Calculated properties

PET-OMat-S (machine-learned potential) run on ZrVCu₂Ge₄ in P4mm, no. 99 finished: volume per atom = 15.4 Å^3/atom
WC run on ScHfTi₂N₄ in P2/m, no. 10 (remark: doubtful: it includes the strain energy of another functional's geometry) finished: formation energy per atom = -2.22 eV atom⁻¹
MACE-MPA-0 (machine-learned potential) run on Ag₂ZnSnOTe₃ in Cm, no. 8 finished: bulk modulus K = 40 GPa
MACE-MPA-0 (machine-learned potential) run on Ba₂LuBiO₆ in P4/mmm, no. 123, ordered, space group P4/mmm, 33% unlike pairs finished: total energy with respect to the Fm3̄m-ordered phase = 71.65 meV atom⁻¹
DFT-LDA run on TiNiGe in P6̄2m, no. 189, +1.6% (101̄0) biaxial strain finished: density of states N(E) averaged over approximately E_F ± 0.2 eV = 0.721 states/eV per atom
r²SCAN+rVV10 run on PbSi₄O₉ in C2, no. 5 finished: calculated band gap = 3.80 eV
PET-OMAD-S (machine-learned potential) run on dolomite (CaMgC₂O₆), +0.8% uniaxial strain parallel to [112̄0] finished: strain energy per atom = 0.317 meV atom⁻¹, stress along the uniaxial loading direction (positive for tension) = 1.157 GPa
DFT (PBEsol) run on Sc4Pd2AgIn in R-3m finished: density of states N(E) averaged over approximately E_F ± 0.2 eV = 0.727 states/eV per atom
SG4 run on MgGaBSe₂STe in P1, no. 1 (remark: doubtful: it includes the strain energy of another functional's geometry) finished: formation energy per atom = -0.49 eV atom⁻¹
r2SCAN meta-GGA run on AgCu₂O₄ in Imma, no. 74, -1.5% (010) biaxial strain finished: (010) out-of-plane strain = 0.876 %
PBEsol+D3(BJ) run on KH in Fm-3m finished: Voigt–Reuss–Hill shear modulus = 12.46 GPa, modulus of elasticity (Hill average) = 30.02 GPa, elastic tensor component C11 = 40.61 GPa, elastic tensor component C12 = 5.12 GPa, elastic tensor component C44 = 9.80 GPa
TPSS run on BaTiO₃ in I4/m, no. 87 (remark: doubtful: it includes the strain energy of another functional's geometry) finished: formation energy per atom = -3.01 eV atom⁻¹; vs experiment: BaTiO3 (P4mm): formation enthalpy -1660 kJ/mol, or -3.441 eV/atom (298 K, Barin's thermochemical tables)
HSE06 hybrid DFT run on Tb₂O₃ in P3̄m1, no. 164 (remark: doubtful) finished: calculated band gap = 4.33 eV; vs experiment: Tb2O3 (Ia-3): band gap 3.7 eV
DFT (PBEsol) run on Ba₃Sc₄O₉ in R3̄, no. 148, -1% (0001) biaxial strain (remark: doubtful: the cell's symmetry or starting geometry may have kept it from a lower structure) finished: calculated E_g^dir = 3.670 eV
r2SCAN meta-GGA run on YFeIrSi₂ in I4̄m2, no. 119, (001)-plane biaxial strain: +2%, cell clamped out of plane finished: calculated band gap = 0.00 eV
rev-vdW-DF2 run on MoSn₂S₂Se₄ in C2/m, no. 12 finished: formation energy per atom = -0.37 eV atom⁻¹
r2SCAN meta-GGA run on Ta2Ni3 in P4/nmm finished: calculated band gap = 0.00 eV
WC run on VFe₃ in I4/mmm, no. 139 (remark: doubtful) finished: density of states N(E) averaged over approximately E_F ± 0.2 eV = 0.739 states/eV per atom, average Fermi velocity = 3.729 10⁵ m/s, spin polarization near E_F = -40.74 %, largest local magnetic moment (spin contribution) = 2.267 μ_B
r2SCAN meta-GGA run on MgCdS₂ in Pmn2₁, no. 31 finished: volume per atom = 24.0 Å^3/atom
HSE06+D3 run on C₈H₄N₂ in P2₁/c, no. 14, under 4.5 GPa pressure finished: lattice parameter a = 3.521 angstrom, unit cell dimension b = 6.939 angstrom, lattice parameter c = 10.82 angstrom, ρ = 1.645 g/cm³, mean nearest-neighbour distance = 1.144 angstrom, min. H–1NN distance = 1.076 angstrom; vs experiment: C8H4N2 (P21/c): a = 3.868, b = 7.08, c = 12.127 Å (single crystal, 293 K, single-crystal diffraction, on the paper's own axes)
r²SCAN+D3(BJ) run on Hf2ZrSe4Te2 in Cm finished: volume per atom = 27.3 Å^3/atom
DFT-LDA run on Zr2O in P-3m1 finished: volume per atom = 15.4 Å^3/atom
DFT (PBEsol) run on La₂Pd₄Ga₃Si in P4̄m2, no. 115 finished: wavenumber of the lowest-lying optical phonon at the Brillouin zone centre (negative if imaginary) = 57.39 cm^-1
SCAN+rVV10 run on La₂PdZnO₆ in R3̄, no. 148 finished: volume per atom = 12.2 Å^3/atom
MS0 run on MgAgAlSe₃ in Cm, no. 8 finished: CBM effective mass = 0.19 m₀
r²SCAN+rVV10 run on C6H10INO2 in P-1, at 2 GPa finished: volume per atom = 8.8 Å^3/atom; vs experiment: C6H10INO2 (P-1) at ambient pressure: volume 10.57 Å³/atom (293 K, diffraction)
DFT (PBEsol) run on Ag₃SbO₄ in P4̄3n, no. 218 finished: volume per atom = 15.0 Å^3/atom
HSE06 hybrid DFT run on Hf₂CoCu₃Al₂ in P3m1, no. 156, -1.6% uniaxial strain parallel to [112̄0] finished: volume per atom = 14.8 Å^3/atom
BEEF-vdW run on UPdAl in P-62m finished: density of states N(E) averaged over approximately E_F ± 0.2 eV = 1.685 states/eV per atom, spin polarization near E_F = 60.16 %, largest local magnetic moment (spin contribution) = 2.277 μ_B
MACE-MPA-0 (machine-learned potential) run on Zn3N2 in C2/m finished: wavenumber of the lowest-lying optical phonon at the Brillouin zone centre (negative if imaginary) = -28.18 cm^-1
DFT (PBEsol) run on Ba₂LaSbO₆ in R3̄, no. 148, -1% (0001) biaxial strain finished: volume per atom = 15.8 Å^3/atom
CAM-B3LYP+SOC run on NaLuTe₂ in P6₃/mmc, no. 194 finished: volume per atom = 31.8 Å^3/atom